Simulation summary

## Ir6Zn intermetallic in #139
r²SCAN results
calculated band gap: 0.00 eV

## Lu3CuO6 in P-1
r2SCAN+U+rVV10 results
volume: 12.1 Å³ per atom

## calcium lead oxide (Ca2PbO4) in #55
HSE06 results
calculated least direct gap: 3.02 eV
calculated band gap with spin-orbit coupling: 2.76 eV
experimental value: optical gap 2.94 eV (from a Tauc plot, at an unstated temperature, by diffuse reflectance, on a powder)

## MnCoNiGa intermetallic in #119
r²SCAN results
volume: 12.1 Å³ per atom

## KGd3O2NI3 in #69
HSEsol results
calculated least direct gap: 3.18 eV
calculated band gap with spin-orbit coupling: 3.13 eV
density: 5.93 g/cm³
energy above competing phases: 44 meV/atom

## calcium oxide (CaO) in #194
HSE06 results
calculated least direct gap: 4.58 eV
experimental value: CaO (Fm-3m): smallest direct gap 7.08 eV (assigned to Γ though others put the least direct gap at X, at an unstated temperature)

## barium silver phosphide (Ba2AgP) in #166, (0001) surface
r²SCAN results
surface energy: 0.36 J/m²

## Lu2TeSIBr in #11, (1 0 2) surface
r²SCAN results
surface energy: 0.11 J/m²

## Bi3Sb2Te2 in #12
r2SCAN+rVV10 results
volume: 34.8 Å³ per atom

## Ti2Au2BN in #164
r²SCAN results
volume: 12.6 Å³ per atom

## KCuU2V2O12 in #14
r²SCAN results
shear modulus: 17 GPa
Young's modulus: 44 GPa

## Ti4Sb3Te in #194
r²SCAN results
magnetic moment: 0.00 μB per atom